First-principles data

crystal & symmetry & case & method & remark & result & experiment \\
\hline
CuSbSe$_{2}$ & #160 & - & PBEsol & - & heat of formation 0.0 eV/atom & CuSbSe2 (Pnma): formation enthalpy -98.4 kJ/mol (at 298 K, by electromotive force measurements) \\
ZrGeO$_{4}$ & #119 & - & PBEsol & doubtful & directional harmonic mean hole mass ⟨1/m$_{h}$*⟩⁻¹ 5.461 m₀ & - \\
sodium lanthanum lutetium sulfide (Na$_{2}$LaLuS$_{4}$) & #12 & - & r²SCAN & - & calculated bandgap 2.8 eV & - \\
Cd4HgTe5 & Imm2 & - & r²SCAN & - & maximum distance from Cd to its first-shell neighbors 2.841 Å & - \\
ZnS$_{2}$O$_{5}$ & #60 & - & r²SCAN & - & volume 12 Å^3/atom & - \\
wurtzite CuCl & - & +1.6% [1$\bar{1}$00] uniaxial strain, lateral dimensions fixed & GFN1-xTB (tight binding) & - & average electron effective mass 0.41 m₀ & unstrained CuCl (cubic (Td), F-43m): electron mass 0.4 m_e (single crystal) \\
SnSi$_{7}$C$_{8}$ & #6 & - & GFN1-xTB (tight binding) & - & directional harmonic mean hole mass ⟨1/m$_{h}$*⟩⁻¹ 1.175 m₀ & - \\
tin sulfide (SnS) & #62 & -0.8% isotropic strain within the (010) plane & GW (G0W0@PBE) & doubtful: the k-points may have missed a band edge, or a crossing of bands & calculated lowest direct bandgap 1.121 eV & unstrained SnS (orthorhombic layered, Pnma): smallest direct gap 1.33 eV (single crystal, 300 K, spectroscopic ellipsometry) \\
aluminum indium oxide (AlIn$_{3}$O$_{6}$) & #146 & -1.6% isotropic strain within the (0001) plane & PET-OMat-S (machine-learned potential) & - & total energy per atom referenced to zero strain 6.873 meV per atom; half-trace of the in-plane stress tensor (compression negative) -5.659 GPa & - \\
samarium copper sulfide (Sm$_{2}$CuS$_{4}$) & #139 & - & PBEsol & - & density 5.823 g/cm³; nearest-neighbor distance averaged over all atoms 2.459 Å; cell length a 4.384 Å; c 14.61 Å; average distance from the Sm site to its 9 nearest neighbors 3.022 Å & - \\
CoAg intermetallic & #187 & at the lattice parameters of CoCu & PBE & - & net magnetization 0.8 μB/atom & - \\
Ge3Br2I4 & P-3m1 & +1% biaxial strain in the (0001) plane & optB88-vdW & - & volume 36 Å^3/atom & - \\
cesium strontium vanadium oxide (Cs$_{2}$SrV$_{4}$O$_{12}$) & #123 & - & MACE-MPA-0 (machine-learned potential) & - & volume 20 Å^3/atom & volume 18.40 Å³/atom (diffraction) \\
SnSi$_{6}$Ge$_{7}$ & #146 & - & PET-OMat-S (machine-learned potential) & without LO-TO splitting & top zone-centre optical mode 391 cm^-1 & - \\
bcc Ag & - & - & revTPSS & - & calculated bandgap 0.0 eV & Ag (Fm-3m): band gap 0 eV (a metal, no gap) \\
δ-TiH2 & Fm-3m & +2.4% uniaxial strain along [111] & PET-MAD-S 1.6 (machine-learned potential) & - & frequency of the lowest Γ-point optical mode (negative values denote imaginary frequencies) 1076 cm^-1 & - \\
calcium lanthanum manganese oxide (Ca$_{2}$LaMn$_{4}$O$_{8}$) & #38 & - & r²SCAN & - & maximum atom-resolved spin moment 4.120 Bohr magnetons & - \\
zinc-blende BeTe & - & - & GW (G0W0@PBE) & - & calculated bandgap 2.8 eV & band gap 2.8 eV (indirect) \\
Ga2TeSe & - & sheet, +2% uniaxial strain along a shortest lattice vector, other dimensions held & HSE06@PBE & doubtful & electron affinity (EA) 4.3 eV & - \\
AlCu intermetallic & #166 & +2.4% uniaxial strain parallel to [0001] & PBEsol & - & average DOS within approximately ±0.2 eV of the Fermi level 0.304 states/eV per atom; Fermi-surface average of v$_{F}$ 9.363 10⁵ m/s; total energy per atom referenced to zero strain 5.232 meV per atom; uniaxial stress (+ tensile, − compressive) 5.354 GPa & - \\
hexagonal close-packed Zn & - & pressure: 5 GPa & PBE & doubtful & Fermi-surface average of v$_{F}$ 14.73 10⁵ m/s & - \\
BiSbSTe2 & R3m & +2% biaxial strain in the (0001) plane & LDA & - & total energy per atom referenced to zero strain 5.605 meV per atom; half-trace of the in-plane stress tensor (compression negative) 1.526 GPa & - \\
mercury bromide (HgBr$_{2}$) & #137 & -2% isotropic strain within the (001) plane & PET-MAD-S 1.6+D3(BJ) (machine-learned potential) & - & total energy per atom referenced to zero strain 1.821 meV per atom; half-trace of the in-plane stress tensor (compression negative) -0.413 GPa & - \\
Cd2AsCl & P3m1 & - & PBE & - & heat of formation -0.4 eV/atom & - \\